- tantalum trichloride (TaCl$_{3}$) (space group C2/m): HSE06 hybrid DFT net magnetization 0.0 μ_B/atom
- vanadium(III) chloride (VCl$_{3}$) (space group R$\bar{3}$): BEEF-vdW V spin moment 1.82 μ_B
- cubic Laves phase Rh$_{2}$Gd: AM05 net magnetization 2.3 μ_B/atom [observed: saturation moment per atom = 2.343 μB (magnetisation in fields up to 50 kOe)]
- Os$_{2}$CsO$_{6}$ (space group Fd$\bar{3}$m): r2SCAN+D3 (remark: in its own antiferromagnetic order) net magnetization 0.0 μ_B/atom
- cotunnite-type barium iodide: BLYP enthalpy of formation -1.9 eV atom⁻¹ [observed: formation enthalpy = -144 kcal/mol (PbCl2 type, 298 K)]
- SnP$_{2}$S$_{6}$ (space group R3), after r2SCAN+rVV10 structural relaxation: QSGW calculated direct gap E$_{g}$^dir 3.13 eV
- Ag$_{2}$NbS$_{8}$P$_{2}$ (space group Pnma): r2SCAN meta-GGA mean atomic volume 22 Å³ per atom [observed: volume = 20.92 Å³/atom (diffraction)]
- V$_{4}$Ba$_{2}$Te$_{3}$O$_{18}$ (space group C2/c): vdW-DF2 mean atomic volume 17 Å³ per atom [observed: volume = 15.09 Å³/atom (293 K, diffraction)]